wurtzite-derived magnesium germanium nitride (ε_[010] = +3%, uniaxial) was studied in GLLB-SC, where its calculated Eg (direct) equals 4.538 eV. As measured, MgGeN2 (Pna21) has a band gap of 4.28 eV (film, optical transmittance).

Within AM05, WTi3O8 [C2/m] is found to have a calculated bandgap energy of 0.00 eV.

Nb2WMoO8 [C2/m] was studied in PBEsol, where its net magnetization equals 0.04 μB/atom.

wurtzite InSb [P63mc] (+3% biaxial strain in the (11-20) plane, other dimensions held) was studied in PET-OMat-S (machine-learned potential) (remark: without LO-TO splitting), where its highest-frequency Γ mode without LO–TO splitting equals 151 cm⁻¹. Experiment gives unstrained InSb (zinc blende, F-43m) a highest zone-centre phonon of 180 cm⁻¹ (Raman spectroscopy).